Hf(TeO3)2 (space group P3) was studied in DFT-LDA, where its formation enthalpy equals -2.08 eV/atom.
Hf2TcOs (space group Fm-3m) was studied in r2SCAN meta-GGA, where its bulk resistivity at room temperature equals 8.6 uOhm cm.
KBaBi2O6 (space group I-42m) was studied in r²SCAN+rVV10, from the optical spectrum, where its Drude plasma frequency equals 3.88 eV.
Within G0W0@r²SCAN, Na4CaP2 (space group R-3m) is found to have a computed lowest direct energy gap at the G0W0 level including spin–orbit interaction of 2.09 eV and a lowest direct bandgap relative to the fundamental bandgap (one-shot GW with spin-orbit interaction) of 0.03 eV.
When HgGa2S4 (I-4) is measured, the smallest direct gap is 2.84 eV (thiogallate, 300 K, optical). Within G0W0@r²SCAN, defect chalcopyrite mercury gallium sulfide (start: r²SCAN) is found to have a smallest vertical quasi-particle gap at the G₀W₀ level with an r²SCAN reference of 3.04 eV and a ΔEg (direct minus fundamental, G0W0 from r²SCAN) of 0.00 eV.
Tl3NbS4 (space group I-43m) was studied in r²SCAN+rVV10, where its atomic volume equals 27.8 A^3/atom.
Experimentally, PtSe2 (P-3m1) has a volume of 20.18 Å³/atom (diffraction). Within HSE06+D3, 1T-PtSe2 (space group P-3m1) is found to have an atomic volume of 19.1 A^3/atom.
Within optB86b-vdW, W2TcAsSe5 (space group Cm) is found to have a decomposition energy (negative if stable) of 54 meV per atom.
Sr5Si3 (space group I4/mcm) was studied in r2SCAN meta-GGA, where its magnetic moment equals 0.00 Bohr magnetons per atom.
In the lab, NaSr2IO6 (P21/c) shows a highest zone-centre phonon of 725 cm⁻¹ (powder, Raman spectroscopy). NaSr2IO6 (space group R-3) was studied in r²SCAN+rVV10 (remark: without LO-TO splitting), where its highest Γ-point phonon frequency equals 742 1/cm.
La2ZnGaI (space group P-6m2) was studied in r2SCAN meta-GGA, where its ρ_calc equals 6.31 g/cm³, its decomposition energy (negative if stable) equals -14 meV per atom, its cohesive energy of the solid equals 3.64 eV/atom and its DOS at EF equals 0.81 per eV per atom.
SrPd2Si2 (space group I4/mmm) was studied in r2SCAN meta-GGA, where its ρ_calc equals 6.38 g/cm³ and its DOS at EF equals 0.54 per eV per atom.